compound & space group & experiment & theory & longitudinal sound velocity [km s⁻¹] & transverse speed of sound [km s⁻¹] & θD [K] \\
\hline
zinc blende SiC & - & longitudinal speed of sound = 11.2 km/s (cubic), Debye temperature = 1200 K (3C); SiC (phase not stated): transverse speed of sound = 7.43 km/s (ultrasonic) & vdW-DF-cx & 12.1 & 7.64 & 1134 \\
hcp Sc & - & longitudinal speed of sound = 5.57 km/s (polycrystal, transducer transit time), transverse speed of sound = 3.07 km/s (polycrystal, transducer transit time), Debye temperature = 360 K (hcp) & AM05 & 5.70 & 3.30 & 379 \\
Ce3Al & P63/mmc & - & r2SCAN & 3.10 & 1.80 & 197 \\
chalcopyrite ZnSnAs2 & I-42d & transverse speed of sound = 2.49 km/s, Debye temperature = 271 K (from data near 4 K, thermal conductivity) & OFR2 & 4.40 & 2.49 & 280 \\